DFT results

## AuGa3As2Se2 [P-4m2]
HSE06 results
average volume per atom: 24 Å3/atom

## NpSn3 [Pm-3m], +1.5% (001) biaxial strain
LDA results
average volume per atom: 24 Å3/atom
experimental value: unstrained NpSn3 (Pm-3m): volume = 24.77 Å³/atom (diffraction)

## Na6AsPS8 [Pm], under uniaxial strain of +1% in the [001] direction
PET-OMAD-S (machine-learned potential) results
average volume per atom: 26 Å3/atom

## C8H10N2 [P21/c], under an applied pressure of 2 GPa
rVV10 results
average volume per atom: 8 Å3/atom
experimental value: C8H10N2 (P21/c) at ambient pressure: volume = 9.35 Å³/atom (295 K, diffraction)

## In2Al2SbAs3 [P3m1]
MACE-MPA-0 (machine-learned potential) results
average volume per atom: 28 Å3/atom

## RbCaSbCl6 [P312]
PBEsol results
average volume per atom: 33 Å3/atom

## Ba2Li2STeF2 [P4mm]
PET-MAD-S 1.6 (machine-learned potential) results
average volume per atom: 22 Å3/atom

## Pd3In7 [Im-3m], under uniaxial strain of -1.2% in the [001] direction
MACE-MPA-0 (machine-learned potential) results
average volume per atom: 22 Å3/atom

## ScGa3N2As2 [Cm], at 3 GPa
r2SCAN results
average volume per atom: 17 Å3/atom

## Pd5Ag2Cu2Sn3 [Imm2], +1.2% uniaxial strain along [001]
PET-OMat-S (machine-learned potential) results
average volume per atom: 17 Å3/atom

## Y4S3O4 [Amm2]
HSE06 results
average volume per atom: 17 Å3/atom

## TiCo2 [I41/amd]
PBEsol results
average volume per atom: 11 Å3/atom
experimental value: TiCo2 (Fd-3m): volume = 12.55 Å³/atom (diffraction)

## Be2SbN3 [Cmc21]
PBEsol results
average volume per atom: 10 Å3/atom

## yttrium sesquioxide [Pbcn]
r2SCAN results
average volume per atom: 14 Å3/atom
experimental value: Y2O3 (Ia-3): volume = 14.89 Å³/atom (diffraction)

## Sr2UCu2S5 [C2/m]
SevenNet-0 (machine-learned potential) results
average volume per atom: 22 Å3/atom

## SnGe4C7 [P3m1]
PET-MAD-S 1.6 (machine-learned potential) results
average volume per atom: 12 Å3/atom